Simulation summary

tetragonal ordered In0.8Ga0.2Sb0.8As0.2 (I-4m2, No. 119) / WC / E_f -0.09 eV/atom
tetragonal LuFeNSe (P4/mmm, No. 123) / rSCAN (remark: not the ground state; doubtful: the run may have ended in a false, metastable or unconverged electronic or spin state) / average DOS within approximately ±0.2 eV of the Fermi level 0.723 states/eV per atom / mean magnitude of the group velocity on the Fermi surface 2.434 10⁵ m/s / DOS spin polarization near EF -75.71 %
monoclinic ordered In0.5Ga0.5BP2 (C2, No. 5), Amm2 ordering / WC / average DOS within approximately ±0.4 eV of the Fermi level 0.039 states/eV per atom
4H-silicon carbide, [1-100]–[11-20] shear strain: +4.5% / r2SCAN / calculated lowest direct bandgap 3.581 eV [experimental value: unstrained SiC (cubic, F-43m): smallest direct gap = 6.0 eV (300 K)]
monoclinic Cs2UO2Cl4 (cesium uranyl chloride) (C2/m, No. 12), (001)-plane biaxial strain: +1.5% / LDA+U (remark: doubtful) / hole eff. mass (directional harmonic avg.) 3.980 m0
Cd3N2 (C2/m) / r2SCAN / D_calc 7.926 g/cm3 / average nearest-neighbor distance 2.287 Å / lattice constant a 15.22 Å / cell length b 3.492 Å / unit-cell parameter c 8.817 Å / conventional unit-cell parameter β 101.6 degrees [experimental value: Cd3N2 (Ia-3): density = 7.67 g/cm³]
tetragonal Zr2N2O (I4/mmm, No. 139) / PBEsol (remark: doubtful) / me* 0.32 m0
hexagonal CaCuAs (P6_3/mmc, No. 194) / r2SCAN / lattice constant a 4.162 Å / unit-cell parameter c 7.962 Å / D_calc 4.965 g/cm3 / average nearest-neighbor distance 2.642 Å / shortest Cu nearest-neighbor distance 2.403 Å [experimental value: a = 4.188 Å (powder XRD)]
Ag2HgSiSeTe3 (P1) / PET-OMAD-S (machine-learned potential) / cell volume per atom 29.0 Å3/atom
orthorhombic ordered MgSb0.5P1.5 (Cmc2_1, No. 36) / DD-r2SCANH / calculated Eg 1.63 eV
cubic Mn2CoAl (F-43m, No. 216), (110)-plane biaxial strain: -0.75% / N12 (remark: doubtful) / total magnetic moment per atom 0.50 μB per atom [experimental value: unstrained Mn2CoAl (F-43m): saturation moment per atom = 0.5 μB (polycrystal, 5 K, SQUID magnetometry)]
tetragonal Pb2PtO2F2 (I4/mmm, No. 139) / PBEsol / E_f -1.29 eV/atom
triclinic C5H4As2O3Se2 (P-1, No. 2), under 2 GPa / HSE06+D3 / calculated Eg 2.12 eV
rhombohedral PTlF6 (R-3, No. 148) / PBEsol / cell volume per atom 21.3 Å3/atom [experimental value: PTlF6 (Pa-3): volume = 15.64 Å³/atom (diffraction)]
tetragonal NaLaTi2O6 (sodium lanthanum titanate) (P4/mmm, No. 123), under 2.5 GPa / AM05 / calculated Eg 1.94 eV
cubic Ag2MnI6 (Fm-3m, No. 225) / MS1 / total magnetic moment per atom 0.34 μB per atom
Cu2ZnSnS3Se (Cc) / r2SCAN / average distance from the Zn site to its 4 nearest neighbors 2.396 Å
MoRh2 (I4/mmm) / HSE06 / elastic tensor component C13 180.0 GPa / elastic tensor component C33 492.4 GPa / elastic tensor component C44 168.9 GPa / isotropic Poisson ratio (VRH) 0.276 / longitudinal sound speed in the polycrystalline material 6.404 km/s / vt (polycrystal) 3.560 km/s
wadsleyite (magnesium orthosilicate) (Imma, No. 74) / r2SCAN / lattice constant a 5.694 Å / cell length b 11.43 Å / unit-cell parameter c 8.232 Å / D_calc 3.489 g/cm3 / average nearest-neighbor distance 1.780 Å / shortest O nearest-neighbour distance 1.636 Å [experimental value: a = 5.692, b = 11.46, c = 8.253 Å (single crystal, single-crystal X-ray diffraction, on the paper's own axes), density = 3.47 g/cm³ (wadsleyite, up to 3 wt% possible)]
LaCoGe (P4/nmm), -0.75% biaxial strain in the (001) plane / HSE06 / calculated Eg 0.00 eV
tetragonal Nb2WGe2 (P4/mbm, No. 127) / SOGGA / cell volume per atom 15.8 Å3/atom
cubic HfZrNiCo (F-43m, No. 216) / MACE-MPA-0 (machine-learned potential) / cell volume per atom 16.2 Å3/atom
BaHfBi2O8 (C2/m) / mBEEF / me* 0.36 m0
trigonal Li14Mn2O9 (P-3, No. 147), (0001)-plane biaxial strain: +1% / HSE06 / calculated Eg 3.88 eV